{"compound": "NbWSe₄", "space_group": "C2/m", "system": "atomically thin sheet, thickness of 2 layers", "method": "rev-vdW-DF2", "work function Φ [eV]": 5.62}
{"compound": "NbWS4", "space_group": "Cm", "system": "sheet, 1 layer", "method": "r2SCAN+rVV10", "work function Φ [eV]": 6.07}
{"compound": "body-centered cubic molybdenum (110)", "system": "slab thickness = 6.7 Å", "method": "optB86b-vdW", "work function Φ [eV]": 4.91, "experimental value": "work function = 4.95 eV ((110) face)"}
{"compound": "ZrTi2Se6", "system": "sheet", "method": "PBE", "work function Φ [eV]": 5.31}
{"compound": "SnZrS₂Se₂", "system": "atomically thin sheet", "method": "PBEsol", "work function Φ [eV]": 6.16}
{"compound": "PtIr (112̄0)", "space_group": "R3̄m", "system": "slab thickness = 9.6 Å", "method": "PBE", "work function Φ [eV]": 5.15}
{"compound": "Ag₂Cu₃Al₅ (010)", "space_group": "C2/m", "system": "slab thickness = 4.1 Å", "method": "PBE+D3(BJ)", "work function Φ [eV]": 4.48}
{"compound": "ScVNO (112̄0)", "space_group": "R3m", "system": "slab thickness = 6.0 Å", "method": "PBE", "remark": "doubtful", "work function Φ [eV]": 2.14}
{"compound": "Ni₃Te₂ (010)", "space_group": "P2₁/m", "system": "slab thickness = 11.5 Å", "method": "PBE", "work function Φ [eV]": 4.63}
{"compound": "CoSi₂ (cobalt disilicide)", "system": "(111) surface slab, slab thickness of about 9 Å", "method": "r²SCAN", "work function Φ [eV]": 5.28}
{"compound": "SnSeTe", "space_group": "P3m1", "system": "atomically thin sheet, thickness of 2 layers", "method": "PBEsol+D3(BJ)", "remark": "doubtful", "work function Φ [eV]": 4.86}
{"compound": "B2 ScAl (110)", "system": "slab thickness = 7.1 Å", "method": "WC", "work function Φ [eV]": 3.97}
{"compound": "Cu₃Pt (111)", "space_group": "Pm3̄m", "system": "slab thickness = 8.6 Å", "method": "PBE", "work function Φ [eV]": 4.95}
{"compound": "NbN (niobium(III) nitride)", "system": "(101̄0) surface slab, approx. thickness 10 Å, Ta instead of the outermost Nb", "method": "RPBE", "work function Φ [eV]": 3.91}
{"compound": "In5P3Bi2", "space_group": "I-4m2", "system": "(100) surface, 6.6 Å film", "method": "revPBE", "work function Φ [eV]": 4.19}
{"compound": "fcc nickel (001)", "system": "slab thickness = 15.6 Å", "method": "PBE", "work function Φ [eV]": 4.94, "experimental value": "work function = 5.22 eV ((001) face)"}
{"compound": "L11 PtPd", "space_group": "R-3m", "system": "(11-20) surface, 7.0 Å film", "method": "PBE", "work function Φ [eV]": 4.85}
{"compound": "α-ditantalum carbide (101̄0)", "space_group": "P3̄m1", "system": "slab thickness = 8.0 Å", "method": "PBEsol", "work function Φ [eV]": 3.77}
{"compound": "4Hc-tantalum(IV) selenide", "system": "atomically thin sheet, thickness of 2 layers", "method": "LDA", "work function Φ [eV]": 5.69, "experimental value": "TaSe2 (P63/mmc): work function = 5.5 eV (film, 4 layers, in-situ ultraviolet photoemission)"}
{"compound": "RuPd₂NiGe₂ (001)", "space_group": "P4̄m2", "system": "slab thickness = 6.5 Å", "method": "LDA", "work function Φ [eV]": 4.86}
{"compound": "VMoN₂ (101̄0)", "space_group": "P3̄m1", "system": "slab thickness = 9.7 Å", "method": "LDA", "work function Φ [eV]": 4.73}
{"compound": "rock-salt manganous oxide (110)", "space_group": "Fm3̄m", "system": "slab thickness = 9.4 Å", "method": "LDA", "remark": "not the ground state", "work function Φ [eV]": 2.89}
{"compound": "TiNbB₂ (010)", "space_group": "Amm2", "system": "slab thickness = 8.2 Å", "method": "LDA", "work function Φ [eV]": 3.70}
{"compound": "In", "space_group": "Im-3m", "system": "(111) surface, 9.9 Å film", "method": "PBE+D3(BJ)", "work function Φ [eV]": 3.79, "experimental value": "In (I4/mmm): work function = 4.1 eV (approximate)"}